Simulation summary

We ran AM05 on N3ScW in Pm and found that its hole conductivity effective mass (directional harmonic mean) is 0.255 m_e.
When TaW in P4/nmm is calculated with PET-OMAD-S (machine-learned potential), the volume per atom is 16.6 Å³/atom.
We ran SevenNet-l3i5 (machine-learned potential) on Hg3MgSe4Te2Zn2 in Cm and found that its transverse wave speed cT in a polycrystalline solid is 1.504 km s⁻¹ and its Debye temperature derived from elastic moduli is 162.6 K.
We ran r2SCAN on AgBiOSe in P4/nmm (-3% biaxial strain in the (110) plane) (remark: without LO-TO splitting) and found that its highest phonon wavenumber at q = 0 (without LO–TO splitting) is 440 cm-1.
When Au4GaIn2Sr2Zn in C222 is calculated with MACE-MPA-0 (machine-learned potential), the volume per atom is 23.9 Å³/atom.
When CuAu-ordered copper indium disulfide in P-4m2 ((001) in-plane biaxial strain of +1%, no out-of-plane cell relaxation) is calculated with HISS, the computed band gap is 1.75 eV. Measurements on unstrained CuInS2 (I-42d) find a band gap of 1.5 eV (optical absorption and thermoreflectance).
When Al2BaTe4 in Cccm is calculated with PBEsol, the total (electronic + ionic) dielectric constant is 10.6.
When Br6PRb in C2/m is calculated with PET-MAD-S 1.6 (machine-learned potential) (remark: doubtful: it relaxed to a cell whose proportions differ from the given one's by over 8%), the lowest Γ-point phonon frequency excluding acoustic modes (imaginary reported as negative) is 22.66 cm-1.